At the HSE06 level, Mo1 O6 Ti1 V2 (space group R3) (remark: doubtful) shows a maximum local spin moment of 2.122 Bohr magnetons. At the rev-vdW-DF2 level, CoFCl (space group P21/m) (spins up-down-up-down) shows a maximum local spin moment of 2.401 Bohr magnetons and a total energy relative to the calculation initialised with parallel magnetic moments of 175.9 meV per Co atom. According to r2SCAN+D3(BJ), α-oxygen (O) (pressurized to 4.5 GPa) has a maximum local spin moment of 0.658 Bohr magnetons. At the HSE06 level, Al2 Co1 O8 S1 (space group Cmmm) ((001)-plane biaxial strain: +0.8%) shows a maximum local spin moment of 0.913 Bohr magnetons, a total energy per atom referenced to zero strain of 1.292 meV per atom and an average in-plane stress (σ_xx + σ_yy)/2 (tensile > 0) of 3.542 GPa. According to vdW-DF-C09, Se2 Ti1 Tl1 (space group C2/c) has a maximum local spin moment of 0.931 Bohr magnetons. According to HSE06, Co3 Ge1 Te4 (space group I-42m) has a maximum local spin moment of 2.636 Bohr magnetons. At the MVS level, gamma-Ni2SiO4 shows a maximum local spin moment of 1.672 Bohr magnetons. In experiments on Ni2SiO4 (Pnma), the ordered moment is 2.03 μB (for Ni, 2 K, neutron powder diffraction). At the r²SCAN level, Ge7 Mn1 Se1 Te7 (space group Cm) shows a maximum local spin moment of 4.360 Bohr magnetons. According to HSE06, Hf1 O8 Ti2 V1 (space group C222) has a maximum local spin moment of 0.951 Bohr magnetons. According to HSE06, Ba2 Cr1 O6 U1 (space group P4/mmm) (ordered P4/mmm structure with 67% unlike-atom pairs) has a maximum local spin moment of 2.825 Bohr magnetons. At the N12 level, Br2 Cl4 K2 Mn1 (space group I4/mmm) (+2.4% axial strain in the [001] direction) shows a maximum local spin moment of 2.763 Bohr magnetons, a magnetocrystalline anisotropy K per atom (K > 0 for an easy axis) of -0.044 meV per atom, an E_MCA/V (easy axis positive) of -0.256 MJ/m³, an orbital magnetic moment μ_L of the most magnetic species of -0.002 Bohr magnetons, a total energy per atom referenced to zero strain of 0.406 meV per atom and a longitudinal stress in uniaxial tension (+) or compression (−) of 0.312 GPa. At the PBEsol level, Ag1 Ba1 Mn1 Na1 O8 V2 (space group P3m1) shows a maximum local spin moment of 4.205 Bohr magnetons.